compound, space group, case, method, remark, highest zone-center phonon frequency [cm⁻¹], experiment
ZrSn3C4, P-43m, +1.5% uniaxial strain along [001], r2SCAN, without LO-TO splitting, 698, -
A-type Y2O3, -, "+1.5% shear, axes [11-20] and [0001]", PBEsol, without LO-TO splitting, 508, "unstrained Y2O3 (Ia-3): highest zone-centre phonon 592 cm⁻¹ (powder, Raman)"